Computed values

Crystal & Symmetry & Case & Functional & Remark & Volume [Å³ per atom] & expt. \\
\hline
Mo3NbS8 & P-6m2, hexagonal & - & rev-vdW-DF2 & - & 18.3 & - \\
AgNiO2 & Cmcm & - & PBE & - & 11.7 & AgNiO2 (R-3m): volume 11.45 Å³/atom (diffraction) \\
TiNbN2 & P4/mmm, tetragonal & +2% uniaxial strain along [100] & rVV10 & - & 10.6 & - \\
W2Ga3 & P4/m, tetragonal & - & PET-OMat-S (machine-learned potential) & - & 15.6 & - \\
WMo3S4Se4 & Pm & -1% biaxial strain in the (001) plane & GFN1-xTB (tight binding) & doubtful: it relaxed to a cell whose proportions differ from the given one's by over 8% & 18.3 & - \\
Ga3ScO6 & R3 & - & SevenNet-l3i5 (machine-learned potential) & - & 10.5 & - \\
SnF2Br2 & Cmmm, orthorhombic & -1.2% biaxial strain in the (010) plane & rVV10 & - & 27.6 & - \\
GaAlAs2 & Pmn21, orthorhombic & - & PBEsol & - & 22.8 & - \\